Computed values

DFT-r2SCAN run on ordered CaSn0.5Ge0.5S2 (Cm) finished: crystal density = 3.52 g/cm^3, energy of cohesion = 4.27 eV/atom
r²SCAN+rVV10 run on CuHg2InSe4 (Cm) finished: crystal density = 7.03 g/cm^3, formation energy with respect to competing phases = 32 meV/atom, energy of cohesion = 2.75 eV/atom
DFT-HSE06 run on GaHfTaN4 (Imma) finished: calculated smallest direct gap = 0.61 eV
DFT-r2SCAN run on CsPt2Si2 (Fmmm) finished: G = 21 GPa, modulus of elasticity in tension = 54 GPa
DFT-r2SCAN run on Ta4Ni3IrPt4 (Pm) finished: formation energy per atom = -0.60 eV/atom
r²SCAN+rVV10 run on NaAlTe2 (Fdd2) finished: formation energy per atom = -0.81 eV/atom
DFT-r2SCAN run on (10-12)-oriented CaCuSb surface (P6_3/mmc) finished: surface energy γ = 0.79 J m-2
DFT-r2SCAN run on KScSe2 (R-3m) finished: ion-clamped dielectric constant (r²SCAN) = 5.76
DFT-r2SCAN run on Ta5N6 (P6322), (11-20) surface, slab: large finished: adsorption energy E_ads of H at the r2SCAN level = -1.11 eV, adsorption energy E_ads of N at the r2SCAN level = -1.92 eV, r²SCAN adsorption energy difference ΔE_H* − ΔE_N* = 0.81 eV
r²SCAN+rVV10 run on (0001)-oriented ordered WTe1.5Se0.5 surface (P6_3/mmc) finished: VBM depth below vacuum = 4.89 eV
r²SCAN+U+rVV10 run on (511)-oriented Cu2O surface (C2/m) (remark: may be polar) finished: surface energy γ = 1.13 J m-2
r²SCAN+rVV10 run on Mn6Ti8O25 (Pm-3m) finished: formation energy with respect to competing phases = 153 meV/atom
DFT-r2SCAN run on La2Cu2Pb (Cmmm) finished: G = 22 GPa, modulus of elasticity in tension = 58 GPa
DFT-r2SCAN run on LaSc4As5 (I4/m) finished: formation energy per atom = -1.56 eV/atom
DFT-r2SCAN run on Sc2HfFe5Co (R-3m) finished: magnetization M = 1.17 μ_B/atom
DFT-r2SCAN run on Ga10O14S (C2/m) finished: compression modulus = 171 GPa
r²SCAN+rVV10 run on LaNbO4 (P2_1/c) finished: mean atomic volume = 14.0 Å³/atom [measured: LaNbO4 (C2/c): volume = 13.85 Å³/atom (diffraction)]
DFT-r2SCAN run on Hf2WC3 (C2/m), single copper impurity atom finished: solution energy of Cu = 2.59 eV, Cu solution enthalpy at saturation = 2.59 eV, ΔV_rel(Cu) = 9.1 Å3, excess of the dissolution enthalpy at saturation over its element-referenced value = 0.00 eV
DFT-r2SCAN run on Ti3Ag2B4 (P-3m1) finished: G = 105 GPa, modulus of elasticity in tension = 260 GPa
DFT-r2SCAN run on DyTm3O6 (Ia-3) finished: formation energy per atom = -3.98 eV/atom
DFT-r2SCAN run on LaZn3N3 (P6_3/mmc) finished: formation energy per atom = -0.47 eV/atom
DFT-HSE06 run on La3GdO4Cl4 (Pmm2) finished: calculated smallest direct gap = 5.75 eV
the study of adsorption in HSE06 (starting from r²SCAN's structures) run on (102)-oriented ordered LiSr2Mg0.5Zn1.5GaN4 surface (P1), slab: large (remark: on one of two sides that nearly tie; at this coverage) finished: ΔE_H* (HSE06) = -0.24 eV
DFT-HSE06 run on Ag20Ge10OS20 (P-1) finished: formation energy per atom = -0.28 eV/atom